Calculated properties

Calculations on Nb2K3AsSe11 (No. 9) with DFT-HSE06 yield a volume per atom of 29.6 Å³ per atom. In experiments on Nb2K3AsSe11 (Cc), the volume is 27.76 Å³/atom (diffraction). With r2SCAN+D3, we obtain for β-YF3 a volume per atom of 11.9 Å³ per atom. Experiment gives YF3 (Pnma) a volume of 11.95 Å³/atom (diffraction). Calculations on Mo2K2O7 (No. 2) with r2SCAN0 yield a volume per atom of 15.8 Å³ per atom. Experimentally, it has a volume of 15.79 Å³/atom (diffraction). With DFT-HSE06, we obtain for Al2NiY (No. 63) a volume per atom of 17.7 Å³ per atom.